r2SCAN+D3(BJ) run on CuGd2O4 in #139 (remark: doubtful) finished: D(E) averaged from about 0.2 eV below to about 0.2 eV above E_F = 0.099 states/eV per atom, spin polarisation near the Fermi level = -6.60 %
B3LYP run on YScAlN3 in P3m1 finished: computed E_gap = 1.9 eV
EAM (force field) run on Ni3Fe5 in #21, +2% biaxial strain in (001), no Poisson relaxation (remark: doubtful: it relaxed to a cell whose proportions differ from the given one's by over 8%) finished: strain energy = 14.30 meV atom⁻¹, mean biaxial stress (tension positive) = 9.599 GPa
r2SCAN run on rock-salt VC in Fm-3m finished: cell volume per atom = 9 Å3/atom; vs measured: volume = 9.14 Å³/atom (diffraction)
PBEsol run on AlGa5P6 in #156 finished: direction-averaged hole mass m_h (harmonic mean) = 0.277 mₑ
SevenNet-l3i5 (machine-learned potential) run on GaIn2AlO6 in R3 finished: B_0 = 180 GPa
MACE-MPA-0 (machine-learned potential) run on perovskite RbMnF3 in Pm-3m (remark: not the ground state) finished: polycrystalline longitudinal elastic wave velocity v_l = 4.861 km s⁻¹, v_t (polycrystal) = 2.756 km s⁻¹, elastic Debye temperature θ_D = 360.3 K; vs measured: longitudinal speed of sound = 5.115 km/s (cubic perovskite, 300 K, isotropic Hill average of measured single-crystal elastic constants, ultrasonic pulse), transverse speed of sound = 2.811 km/s (cubic perovskite, 295 K, Hill average of single-crystal elastic constants, ultrasonic pulse), Debye temperature = 376.6 K (perovskite (cubic), 295 K, from elastic constants, from room-temperature elastic constants, Hill average)
MS2 run on Cs2Zn3GeAs4 in C222 finished: D(E) averaged from about 0.2 eV below to about 0.2 eV above E_F = 0.104 states/eV per atom
PBE run on SnGe3 in P-4m2, +2% biaxial strain in the (110) plane, other dimensions held finished: D(E) averaged from about 0.2 eV below to about 0.2 eV above E_F = 0.080 states/eV per atom, strain energy = 8.024 meV atom⁻¹, mean biaxial stress (tension positive) = 2.046 GPa
PBEsol run on In2Zr3Pb3N2 in #115 (remark: doubtful) finished: D(E) averaged from about 0.2 eV below to about 0.2 eV above E_F = 0.386 states/eV per atom
PBEsol run on Al3GaAsSb3 in #8, ε_biax = +2% in the (100) plane finished: a-axis lattice constant = 14.01 Å, b lattice parameter = 4.358 Å, lattice parameter c = 7.539 Å, density = 4.334 g/cm^3, mean NN distance = 2.587 Å, minimum first-shell coordination distance d_min of Al = 2.477 Å
PET-MAD-S 1.6 (machine-learned potential) run on Al2GaAs3 in #156, lattice fixed to that of GaAl2P3 finished: elastic modulus C44 = 35.34 GPa